First-principles data

Compound	Space group	Case	Method	Result	measured
InCsO2	P6_3/mmc	at 8 GPa	HSE06@PBE	calculated band gap 3.99 eV	-
AlGa2InO6	R3	+1% biaxial strain in the (0001) plane	PBE	volume 10.6 Å³ per atom	-
SnMn6GeC2	P4/mmm	-	PW91	density of states within about 0.2 eV of the Fermi level 0.723 states/eV per atom; spin polarisation near the Fermi level -39.76 %; largest spin moment on one atom 1.066 μB	-
Ag2TeO3 (silver tellurite)	C2/m	-1% uniaxial strain along [100]	PBEsol	lattice constant a 11.44 Å; lattice constant b 6.167 Å; lattice constant c 7.427 Å; density 5.923 g/cm³; mean distance to the nearest neighbour 2.015 Å; shortest distance from Ag to its first shell of neighbours 2.049 Å	-
K3InCl6	Fm-3m	at 3 GPa	PBEsol	mean electron mass 0.45 electron masses	-
Ti2LaKO6	Amm2	-	PBE0	calculated smallest direct gap 4.226 eV	-
ZrHfSe4	I4_1/a	-	HSE06@PBE	calculated smallest direct gap 1.692 eV	-
RhTi	P4/mmm	-	PBE	lattice constant a 2.960 Å; lattice constant c 3.415 Å; density 8.369 g/cm³; mean distance to the nearest neighbour 2.701 Å; shortest distance from Ti to its first shell of neighbours 2.701 Å; longest distance from Ti to its first shell of neighbours 2.960 Å	a = 2.988, c = 3.35 Å (diffraction); RhTi (phase not stated): density = 8.31 g/cm³
Nb3Ta3Br16	Cm	+0.5% biaxial strain in the (001) plane	SevenNet-l3i5+D3(BJ) (machine-learned potential)	volume 25.7 Å³ per atom	-
wurtzite aluminum arsenide	P6_3mc	-	PBEsol	bulk modulus 72 GPa	AlAs (zincblende, F-43m): bulk modulus = 77 GPa
In3PtCo2Dy3	P-62m	-	PBE	lattice constant a 7.392 Å; lattice constant c 3.966 Å	-
SnTaBa2O6	P4/mmm	-	PBE	energy of formation -2.54 eV per atom	-
rhombohedral molybdenum disulfide	-	-	LDA	volume 16.8 Å³ per atom	volume = 17.68 Å³/atom (diffraction)
β-Si3N4	P63/m	+3% biaxial strain in the (11-20) plane	GFN1-xTB (tight binding)	hole mass (harmonic mean over directions) 1.680 m_e; energy relative to the unstrained cell 21.09 meV/atom; mean in-plane stress, positive in tension 9.708 GPa	-
TiNi4SiO8	F-43m	-	PBEsol	largest spin moment on one atom 1.514 μB	-
Zn2SSe	P-4m2	-	CHGNet 0.3.0 (machine-learned potential)	bulk modulus 38 GPa	-